ordered GaP₀.₈Sb₀.₂ (#160) (at a pressure of 1.5 GPa) was studied in GW (G0W0@r2SCAN) (remark: doubtful), where its calculated Eg (direct) equals 0.869 eV.

SrCaMgPSb (Cmc21) was studied in DFT (LDA), where its direction-averaged hole mass mh (harmonic mean) equals 0.404 m₀.

La₃OP₂ (#71) was studied in DFT-HSE06, where its formation enthalpy equals -2.1 eV atom⁻¹.

Within DFT-PBEsol, wurtzite SZn (+1.5% [1-100] uniaxial strain) is found to have a lowest zone-center optical phonon frequency (negative if imaginary) of 68.33 cm-1, an average κL at 300 K of 38.85 W/mK, a κL perpendicular to c at 300 K of 39.09 W/mK, a c-axis component of the lattice thermal conductivity tensor at 300 K of 38.36 W/mK and an average lattice thermal conductivity of the isotopically pure crystal at 300 K of 43.77 W/mK. As measured, unstrained SZn (F-43m) has a thermal conductivity of 27 W/(m K) (300 K). As measured, unstrained SZn (wurtzite, P63mc) has a thermal conductivity of 27 W/(m K) (in the basal plane). As measured, unstrained SZn (zincblende, F-43m) has a thermal conductivity of 0.264 W/(cm K) (273 K).